DFT results

Formula & Space group & System & experiment & Functional & Volume [Å³/atom] \\
\hline
CaNiIn$_4$ & Cmcm & spin-paired calculation & CaNiIn4 (Cmcm): volume = 22.13 Å³/atom (diffraction) & r²SCAN+rVV10 & 22 \\